DFT results

* Ni2Co3O8(100) (C2/m), top layer Ni, then 2 O: r2SCAN on-site magnetic moment μ of the outermost Ni atoms 1.24 μB, on-site magnetic moment μ of the outermost O atoms 0.05 μB, on-site magnetic moment μ of the outermost Co atoms 0.51 μB
* Tl3SbS3 (R3m), O replacing S, under the most favorable growth conditions for the defect: r2SCAN+rVV10 with HSE06 band edges formation energy ΔEf with the Fermi level at the center of the bandgap 0.57 eV
* orthorhombic germanium monosulfide(101) (Pnma), top layer half a layer of Ge, then Ge and S, from the bulk band edges: HSE06 IP 5.26 eV; vs lab value: GeS (orthorhombic (GeS-type, Pnma)): ionisation energy = 5.7 eV (photoemission)
* InP (indium phosphide), Mo replacing In: DD-RSH-CAM luminescence band width at 300 K for capture of a hole by the defect with charge 0 0.20 eV
* C2H8NNaO6P2 (P-1), vacant H site, 2i site, fractional coordinates 0.25, 0.92, 0.98, in equilibrium with the competing phases the host would decompose into: r2SCAN+rVV10 with HSE06 band edges E_f(q = +1, EF = E_VBM) 0.00 eV, E_f(q = 0, EF = E_VBM) 2.95 eV, E_f(q = -1, EF = E_VBM) 4.18 eV
* C11b molybdenum disilicide, As in dilute solid solution: r2SCAN (remark: it replaces Si) ΔH_sol at saturation 0.70 eV, ΔV 2.8 Å³ per solute atom
* θ-alumina, interstitial Br diffusion, charge state +1: HSE06 migration energy barrier along the [0 1 0] direction 0.34 eV
* YBO2Se (Cmc2_1), Se-on-O antisite, site 4a: 0 0.12 0.52: r2SCAN with HSE06 band edges 0–0 transition energy for electron capture starting from charge state +1 2.58 eV, reorganisation energy λ for electron capture by a centre of charge +1 1.06 eV, mean phonon energy Eph for capture of an electron by the +1 charge state 37 meV, lower bound on the HR factor for electron capture at charge +1 28.5, classical energy barrier to non-radiative electron capture by the defect in charge state +1 0.54 eV, Eem (radiative e⁻ capture, initial charge +1) 1.51 eV